Experimentally, SnS2 (P-3m1) has a thermal conductivity of 3.45 W/(m K) (nanostructure, 16 nm, in the basal plane, 295 K, microfabricated thermoelectric measurement platform). At the PET-OMAD-S+D3(BJ) (machine-learned potential) level, 4H-SnS$_{2}$ (space group P6$_{3}$mc) (P = 2 GPa) shows an isotropic average of the lattice thermal conductivity tensor at 300 K of 11.35 W/(m·K), an in-plane (⊥ c) lattice thermal conductivity at 300 K of 15.02 W/(m·K), a phonon thermal conductivity along the c-axis at 300 K of 3.995 W/(m·K) and an average lattice thermal conductivity of the isotopically pure crystal at 300 K of 11.76 W/(m·K).

According to DFT-PBEsol, Ba$_{2}$AlVO$_{6}$ (space group Fm$\bar{3}$m) (remark: doubtful) has an isotropic average of the lattice thermal conductivity tensor at 300 K of 5.678 W/(m·K) and an average lattice thermal conductivity of the isotopically pure crystal at 300 K of 5.692 W/(m·K).

As measured, unstrained KMgF3 (Pm-3m) has a thermal conductivity of 10 W/(m K) (295 K). At the PET-MAD-S 1.6 (machine-learned potential) level, perovskite KMgF$_{3}$ (under +1.12% shear between [001] and [110]) shows an isotropic average of the lattice thermal conductivity tensor at 300 K of 7.908 W/(m·K) and an average lattice thermal conductivity of the isotopically pure crystal at 300 K of 7.983 W/(m·K).

Experimentally, GaN (phase not stated) has a thermal conductivity of 2.3 W/(cm K) (single crystal, freestanding bulk, low dislocation density). According to PET-MAD-S 1.6 (machine-learned potential), NaCl-type GaN has an isotropic average of the lattice thermal conductivity tensor at 300 K of 11.97 W/(m·K) and an average lattice thermal conductivity of the isotopically pure crystal at 300 K of 12.04 W/(m·K).